Simulation summary

r²SCAN run on ordered Ga0.25Al0.75As0.75Sb0.25 (Cm) (remark: without LO-TO splitting) finished: highest-frequency Γ mode without LO–TO splitting = 361 cm-1
GGA-PBEsol run on ordered In0.5Ga0.5As (I-42d) (remark: without LO-TO splitting) finished: highest-frequency Γ mode without LO–TO splitting = 255 cm-1
HSE run on CaLiSn intermetallic (I4/mmm) (remark: without LO-TO splitting) finished: highest-frequency Γ mode without LO–TO splitting = 397 cm-1
PET-OMat-S (machine-learned potential) run on ordered ScTe0.5Se1.5 (P1), -4.5% biaxial strain in the (010) plane (remark: without LO-TO splitting) finished: highest-frequency Γ mode without LO–TO splitting = 283 cm-1
r²SCAN run on ScPdNiIn intermetallic (F-43m) (remark: without LO-TO splitting) finished: highest-frequency Γ mode without LO–TO splitting = 226 cm-1
r²SCAN run on Ir2PtNi intermetallic (I-4m2), +0.75% biaxial strain in the (001) plane (remark: without LO-TO splitting) finished: highest-frequency Γ mode without LO–TO splitting = 220 cm-1
PET-OMAD-S (machine-learned potential) run on TaRh intermetallic (P4/mmm), on the lattice of TaPt (remark: without LO-TO splitting) finished: highest-frequency Γ mode without LO–TO splitting = 184 cm-1
GGA-PBEsol run on Au6Sb3Te2Se (Cm) (remark: without LO-TO splitting) finished: highest-frequency Γ mode without LO–TO splitting = 152 cm-1
HSEsol run on β-nickel monoaluminide (remark: without LO-TO splitting) finished: highest-frequency Γ mode without LO–TO splitting = 301 cm-1
GGA-PBEsol run on calcium copper antimonide Ca2Cu3Sb (R-3m) (remark: without LO-TO splitting) finished: highest-frequency Γ mode without LO–TO splitting = 213 cm-1
GGA-PBEsol run on SiO2 (R32), at 10 GPa (remark: without LO-TO splitting) finished: highest-frequency Γ mode without LO–TO splitting = 1205 cm-1; vs lab value: SiO2 (rutile (stishovite), P42/mnm) at ambient pressure: highest zone-centre phonon = 967 cm⁻¹ (Raman scattering)
GGA-PBEsol run on VMnIrNi intermetallic (Pmmm), +1% uniaxial strain along [100] (remark: doubtful; without LO-TO splitting) finished: highest-frequency Γ mode without LO–TO splitting = 265 cm-1